LiBiCl₆ (R-3, no. 148) by DFT-PBEsol (remark: without LO-TO splitting) => top zone-centre optical mode 269 cm⁻¹
SnGe₂Si₃N₈ (C2, no. 5), ε_biax = +1% in the (001) plane by DFT-PBEsol => distance from tin to the furthest atom in its first coordination sphere 1.993 Å, strain perpendicular to the (001) plane -0.639 %
alpha-quartz SiO2 (P3221), +1% biaxial strain in the (0001) plane by PET-OMAD-S (machine-learned potential) => cell volume per atom 13 Å³ per atom; vs measured: unstrained SiO2 (P3221): volume 12.56 Å³/atom (diffraction)
HfTi₂VSi₄ (Pmm2, no. 25), at 2 gigapascals by DFT-PBEsol => cell volume per atom 15 Å³ per atom
Fe₄Co₅Pt (Cmmm, no. 65) by PET-OMat-S (machine-learned potential) (remark: without LO-TO splitting) => top zone-centre optical mode 285 cm⁻¹
δ-Ga₂O₃, at 20 gigapascals by DFT-PBE => computed band gap E_g 3.0 eV; vs measured: Ga2O3 (β, C2/m) at ambient pressure: band gap 4.6 eV
β′-AgZn by PET-OMat-S (machine-learned potential) => E_f -0.1 eV/atom; vs measured: formation enthalpy -13 kJ/mol
MoHfS₄ (P-6m2, no. 187) by SevenNet-l3i5 (machine-learned potential) (remark: doubtful: it includes the strain energy of another functional's geometry) => E_f -1.1 eV/atom
CuNiSn₂ (P-3m1, no. 164) by DFT-PBEsol => E_f -0.1 eV/atom
Ni₅AgSn₂ (Amm2, no. 38) by DFT-PBEsol => density of states within about 0.2 eV of the Fermi energy 0.618 states/eV per atom
Pb2STe (P4/nmm), at 3 GPa by DFT-r2SCAN => ΔV/V -5.453 %
Fe₄Co₃Pt (P4/mmm, no. 123) by DFT-PBE => cell volume per atom 12 Å³ per atom
rock-salt RbBr (Fm-3m, no. 225), ε_biax = +2% in the (001) plane by GW (G0W0@PBE) => computed band gap E_g 6.7 eV; vs measured: unstrained RbBr (Fm-3m): optical gap 6.6 eV (lowest absorption peak)
MnCo₃ (R-3m, no. 166), ε_biax = -0.5% in the (0001) plane by SevenNet-0 (machine-learned potential) => cell volume per atom 10 Å³ per atom
beta′-NbRu by DFT-PBEsol => a 3.030 Å, c-axis length 3.366 Å, D_calc 10.43 g/cm3, mean NN distance 2.724 Å, shortest center-to-vertex distance in the Ru coordination polyhedron 2.724 Å, distance from ruthenium to the furthest atom in its first coordination sphere 3.366 Å; vs measured: a = 3.106 Å (β' martensite, tetragonal, intermediate-temperature phase)
HfPtS₄ (P2/m, no. 10), under biaxial strain of +2% in the (100) plane, other dimensions fixed by PBE+D3(BJ) => E_strain 7.282 meV/atom, mean in-plane stress σ_∥ (positive = tensile) 3.043 GPa
Ba2SrPbO (P4/mmm), +3.6% biaxial strain in the (001) plane by PET-MAD-S 1.6 (machine-learned potential) (remark: without LO-TO splitting) => top zone-centre optical mode 220 cm⁻¹
ZrNb₃Mo₂N₆ (P3m1, no. 156), under biaxial strain of +2.4% in the (0001) plane, other dimensions fixed by DFT-PBE => mean NN distance 2.246 Å, shortest center-to-vertex distance in the Nb coordination polyhedron 2.235 Å, distance from niobium to the furthest atom in its first coordination sphere 2.285 Å
Sc₂LaAlO₆ (R3, no. 146) by SevenNet-0 (machine-learned potential) => wavenumber of the lowest-lying optical phonon at the Brillouin zone centre (negative if imaginary) 93.93 cm⁻¹
SnPbSeTe (R3m, no. 160), -3.6% uniaxial deformation along [0001] by rev-vdW-DF2 => mean transverse normal strain 1.277 %
YAu2Cd (Fm-3m), on the lattice of YAu2In by DFT-r2SCAN (remark: without LO-TO splitting) => top zone-centre optical mode 149 cm⁻¹
Ag₂GaVTe₄ (I-4, no. 82), +1% uniaxial deformation along [001] by DFT (LDA) => highest spin moment of any atom 1.786 Bohr magnetons, E_strain 0.215 meV/atom, uniaxial stress (tension positive) 0.249 GPa
DyLaRu6C4 (P6/mmm), +2.4% biaxial strain in the (11-20) plane by DFT-PBE => a 5.606 Å, c-axis length 5.955 Å, D_calc 9.991 g/cm3, mean NN distance 2.306 Å, shortest center-to-vertex distance in the C coordination polyhedron 2.165 Å, distance from carbon to the furthest atom in its first coordination sphere 2.239 Å
ZnSnPAs (I2₁2₁2₁, no. 24) by PET-MAD-S 1.6 (machine-learned potential) (remark: without LO-TO splitting) => top zone-centre optical mode 320 cm⁻¹
ErSi₂ (P6/mmm, no. 191) by DFT-PBEsol => a 4.025 Å, c-axis length 3.803 Å, D_calc 6.953 g/cm3, mean NN distance 2.550 Å, shortest center-to-vertex distance in the Si coordination polyhedron 2.324 Å, distance from silicon to the furthest atom in its first coordination sphere 2.324 Å; vs measured: a = 3.79, c = 4.085 Å (AlB2 type), density 7.257 g/cm³ (X-ray)
AgInAsCl (P3m1, no. 156), ε_biax = +2% in the (0001) plane by PET-MAD-S 1.6 (machine-learned potential) => wavenumber of the lowest-lying optical phonon at the Brillouin zone centre (negative if imaginary) 23.67 cm⁻¹
LaFe₄P₁₂ (Im-3, no. 204) by DFT (LDA) => cell volume per atom 13 Å³ per atom; vs measured: volume 14.13 Å³/atom (diffraction)
InNbO₂S₂ (Cmmm, no. 65) by PET-MAD-S 1.6 (machine-learned potential) => cell volume per atom 17 Å³ per atom
Y₃Au₄ (R-3, no. 148) by SevenNet-0 (machine-learned potential) => cell volume per atom 23 Å³ per atom
InGaSb2 (P3m1), -3% uniaxial strain along [11-20] by DFT-PBEsol => mean transverse normal strain 0.754 %
GeSiC (P3m1) by DFT (LDA) => E_f 1.2 eV/atom
TiO2 (P3221) by DFT-r2SCAN => electron band mass 1.21 m_e; vs measured: TiO2 (anatase, I41/amd): electron mass 1 m_e (smallest effective mass, slightly oxygen-deficient)